Calculated properties

* orthorhombic Cu₂HO₅V in P2₁2₁2₁, No. 19: r2SCAN+U average volume per atom 10.8 Å3/atom; vs lab value: volume = 10.77 Å³/atom (293 K, diffraction)
* monoclinic Hf₃N₂O₃ in Cm, No. 8: r2SCAN shifted to the HSE06 gap E_onset (direct absorption, α = 1/μm) 4.80 eV, calculated optical absorption onset relative to Eg 0.25 eV, E_onset (direct absorption, α = 10/μm) 4.89 eV, direct optical absorption coefficient α at λ = 589 nm 0.00 per μm, ideal solar cell efficiency for a 0.5 μm thick absorber with direct absorption only 0.0 %
* monoclinic Al₄Mn₁₃O₂₈Sb₂Si₂ in C2/m, No. 12: r2SCAN+U onset of opposite-spin states below the top of the valence band 0.01 eV, opposite-spin conduction band edge above the CBM 0.03 eV
* orthorhombic GaIn₂PdPt₂Zr₃ in Amm2, No. 38: DFT (r2SCAN) gallium 4p density of states at the Fermi energy per eV per gallium atom 0.11
* monoclinic F₅FePb in C2/c, No. 15: hybrid DFT (HSE06) largest absolute integrated magnetization in any Fe atomic sphere 4.07 Bohr magnetons, largest absolute integrated magnetization in any F atomic sphere 0.10 Bohr magnetons
* tetragonal CaIn₆Mg in P4/mmm, No. 123: DFT (r2SCAN) bulk modulus K 43 GPa
* cubic Al₁₈Mg₃W₂ in Fd3̄m, No. 227: DFT (r2SCAN) bulk modulus K 100 GPa
* Sr2Ir4Ge3Sb in P-4m2: DFT (r2SCAN) shear elastic modulus 48.1 GPa, tensile modulus 129 GPa, Poisson ratio 0.34, density ρ 10.9 g/cm³, inverse volume compressibility 133 GPa, Ranganathan–Ostoja-Starzewski anisotropy index 0.16
* tetragonal CaGe₄Ir₄Y in P4/mmm, No. 123: DFT (r2SCAN) elastic constant C11 261 GPa, elastic constant C12 112 GPa, elastic constant C13 89.3 GPa, elastic constant C33 233 GPa, elastic constant C44 72.1 GPa, elastic constant C66 110 GPa
* SrCaRu2Si2 in P4mm: DFT (r2SCAN) free-carrier plasma energy without interband screening 2.02 eV, lowest principal unscreened plasma frequency 1.38 eV, energy of the lowest plasmon mode 15.52 eV, solar absorptance at zero transmittance 52 %, daylight transmission at 10 nm thickness 37 %, bandwidth of hyperbolic dispersion 0.05 eV
* monoclinic Li₂MoO₆Te in P2₁/c, No. 14: DFT (r2SCAN) Mo 4d orbital occupancy per atom 3.4, DOS-weighted average of E − E_VBM over occupied Mo 4d states -4.20 eV, Te 5s orbital occupancy per atom 1.4, DOS-weighted average of E − E_VBM over occupied Te 5s states -7.87 eV, Te 5p orbital occupancy per atom 1.9, DOS-weighted average of E − E_VBM over occupied Te 5p states -3.94 eV
* orthorhombic BiGa₂IrO₈ in Cmmm, No. 65: hybrid DFT (HSE06) calculated minimum direct band gap 1.76 eV
* orthorhombic Ba₂F₂O in Ibam, No. 72: DFT (r2SCAN) calculated band gap Eg 3.89 eV
* Y2AuZn16 in R3m: DFT (r2SCAN) CIE L* 80, a* value 0.00, b* (CIELAB color) -5, metric chroma C*ab 5
* trigonal F₆Li₂U in P3̄1m, No. 162: hybrid DFT (HSE06) calculated minimum direct band gap 3.66 eV
* tetragonal AuRh₂Ti₃ in P4/mmm, No. 123: DFT (r2SCAN) average volume per atom 15.5 Å3/atom
* 2H-niobium(IV) selenide: r2SCAN+rVV10 ΔHf -1.01 eV/atom
* tetragonal Ag₃RhY₄ in P4/mmm, No. 123: DFT (r2SCAN) bulk modulus K 81 GPa
* tetragonal CaMgPt₂Sc in I4̄m2, No. 119: DFT (r2SCAN) C_abs/V of a small sphere in water (400–700 nm) 20 μm²/μm³, C_abs/V of a small sphere in water (700–1350 nm) 8.3 μm²/μm³
* rhombohedral ordered Hf₀.₂₅Zr₀.₇₅Mn₂ in R3m, No. 160: DFT (r2SCAN) magnetization M 0.39 Bohr magnetons per atom
* orthorhombic KO₄PPb in Pnma, No. 62: DFT (r2SCAN) shortest P–O distance 1.54 Å, shortest Pb–O distance 2.45 Å, shortest K–O distance 2.65 Å
* monoclinic Li₂MnO₆Ru in C2, No. 5: r2SCAN+U Mn 3d orbital occupancy per atom 4.8, DOS-weighted average of E − E_VBM over occupied Mn 3d states -4.20 eV, Ru 4d orbital occupancy per atom 5.4, DOS-weighted average of E − E_VBM over occupied Ru 4d states -4.82 eV, O 2p orbital occupancy per atom 4.9, DOS-weighted average of E − E_VBM over occupied O 2p states -3.20 eV
* hexagonal In₃Ti₂Zr₃ in P6₃/mcm, No. 193: DFT (r2SCAN) (remark: metallic, and in good metals electrons carry most of the heat) B/G ratio 1.85, longitudinal sound velocity vL 5.09 km/s, transverse sound velocity 2.85 km/s, vm 3.18 km/s, Debye temperature θD 341 K, κ_min 0.78 W/mK
* diamond cubic elemental silicon in Fd3̄m, No. 227: DFT (r2SCAN) shear elastic modulus 68.5 GPa, tensile modulus 166 GPa, Poisson ratio 0.21, density ρ 2.31 g/cm³, inverse volume compressibility 96.9 GPa, Ranganathan–Ostoja-Starzewski anisotropy index 0.22; vs lab value: shear modulus = 66.2 GPa, Young's modulus = 165 GPa (single crystal, whisker), Poisson's ratio = 0.28 (298 K), density = 2329 kg/m³, or 2.329 g/cm³ (diamond cubic, 298 K), bulk modulus = 99 GPa (diamond)
* orthorhombic Bi₂Ir₂Y₇ in Imm2, No. 44, 193Ir Mössbauer parameters: DFT (r2SCAN) δIS (Ir, rel. to Ir metal) 2.22 mm/s
* La2Ni15Au2 in R-3m: DFT (r2SCAN) La-site Vzz 3.46 ×10²¹ V/m², (Vxx − Vyy)/Vzz at the La site 0.00, magnitude of CQ(La) 17.2 MHz, highest ν_NQR(La) 3.69 MHz
* orthorhombic Br₃FeNa in Ama2, No. 40: r2SCAN+U+rVV10 shifted to the HSE06 gap E_onset (direct absorption, α = 1/μm) 3.79 eV, calculated optical absorption onset relative to Eg 0.10 eV, E_onset (direct absorption, α = 10/μm) 4.75 eV, direct optical absorption coefficient α at λ = 589 nm 0.00 per μm, ideal solar cell efficiency for a 0.5 μm thick absorber with direct absorption only 0.3 %
* rhombohedral GdRbTe₂ in R3̄m, No. 166: r2SCAN+rVV10 ΔHf -1.63 eV/atom
* RbSrIrH6 in F-43m: DFT (r2SCAN) Rb-site Vzz 0.00 ×10²¹ V/m², Sr-site Vzz 0.00 ×10²¹ V/m², Ir-site Vzz 0.00 ×10²¹ V/m², H-site Vzz 1.17 ×10²¹ V/m², (Vxx − Vyy)/Vzz at the H site 0.03, magnitude of CQ(H) 0.081 MHz
* tetragonal AlLi₂Pt₂Zn₃ in P4̄m2, No. 115: DFT (r2SCAN) average Bader volume of Li 3.2 Å^3, average Bader volume of Pt 27.1 Å^3, average Bader volume of Zn 13.9 Å^3, average Bader volume of Al 7.8 Å^3
* tetragonal Co₂FeNb in P4/mmm, No. 123: DFT (r2SCAN) calculated band gap Eg 0.00 eV
* tetragonal CrIr₂Ni in I4/mmm, No. 139: DFT (r2SCAN) real part of the dielectric function at 633 nm -4.1, imaginary part of the dielectric function at 633 nm 32